Calculated properties

Task: estimate the rev-vdW-DF2 result for TaMoSe4 (space group Pm, no. 6) (constrained to the TaMoS4 lattice).
Answer: density of states N(E) averaged over approximately EF ± 0.2 eV 0.540 states/eV per atom

Q: What does DFT (PBE) give for silver aluminium oxide (AgAlO2) (space group R3m, no. 160)?
A: The mean atomic volume is 11.1 Å³ per atom.
In experiments on AgAlO2 (P63/mmc), the volume is 11.09 Å³/atom (diffraction).

Task: estimate the DFT (PBEsol) result for zinc tin trioxide (ZnSnO3) (space group R32, no. 155).
Answer: mh* (harmonic average over directions) 1.638 m_0, Voigt–Reuss–Hill shear modulus 56.45 GPa, E_VRH 152.5 GPa, elastic tensor component C11 273.6 GPa and elastic tensor component C12 153.5 GPa

Q: What does DFT (PBEsol) give for FeCoNi (space group Imm2, no. 44) ([100] axis strained uniaxially by +2%) (remark: doubtful)?
A: The density of states N(E) averaged over approximately EF ± 0.2 eV is 1.169 states/eV per atom, the ⟨vF⟩ is 2.367 10⁵ m/s, the DOS spin polarization near EF is -71.03 %, the maximum spin magnetic moment on a single atom is 2.514 Bohr magnetons and the strain energy is 2.788 meV/atom.

Q: What does PET-OMAD-S+D3(BJ) (machine-learned potential) give for cubic calcium titanium trioxide (space group Pm-3m, no. 221)?
A: The compression modulus is 190 GPa.
Experimentally, CaTiO3 (Pnma) has a bulk modulus of 175 GPa (ultrasonic interferometry).

Task: estimate the HSE06@PBE result for Cs5RbF6 (space group P-3m1, no. 164).
Answer: computed energy band gap 7.51 eV

Task: estimate the SevenNet-l3i5 (machine-learned potential) result for BaFe2ZrO6 (space group P4/mmm).
Answer: mean atomic volume 12.1 Å³ per atom

Task: estimate the WC result for an ultrathin sheet of TaWTe4 (ε_biax = -1.5% in plane).
Answer: density of states N(E) averaged over approximately EF ± 0.2 eV 0.668 states/eV per atom

Task: estimate the WC result for Ni2SeO (space group P4/mmm, no. 123) (pressure: 2.5 GPa).
Answer: density of states N(E) averaged over approximately EF ± 0.2 eV 0.875 states/eV per atom, ⟨vF⟩ 4.477 10⁵ m/s, DOS spin polarization near EF -7.51 % and maximum spin magnetic moment on a single atom 0.538 Bohr magnetons

Q: What does DFT (PBEsol) give for BaMn2As2 (space group I4/mmm) (+3% biaxial strain in the (110) plane)?
A: The net spin moment is 0.00 μB/atom.

Task: estimate the DFT (PBEsol) result for Sn2GeSiO8 (space group Cmmm, no. 65).
Answer: compression modulus 226 GPa

Q: What does LAK give for Cd4CI4 (space group I4/mmm) (remark: doubtful)?
A: The density of states N(E) averaged over approximately EF ± 0.2 eV is 0.041 states/eV per atom.

Task: estimate the DFT (PBE) result for CuIn (space group Pm-3m).
Answer: computed energy band gap 0.00 eV

Q: What does SevenNet-0 (machine-learned potential) give for Zr2VRu3Si3 (space group Amm2, no. 38) ([001] axis strained uniaxially by +3%)?
A: The strain energy is 5.839 meV/atom and the uniaxial stress σ (positive in tension) is 4.164 GPa.

Q: What does DFT (PBEsol) give for FeCoO2 (space group P3m1, no. 156) ([0001] axis strained uniaxially by -1.5%)?
A: The mean atomic volume is 9.3 Å³ per atom.

Task: estimate the hybrid DFT (HSE06) result for Pb2HfTiO6 (space group Pmm2, no. 25) (biaxially strained by -0.5% in the (001) plane).
Answer: computed smallest direct gap 3.659 eV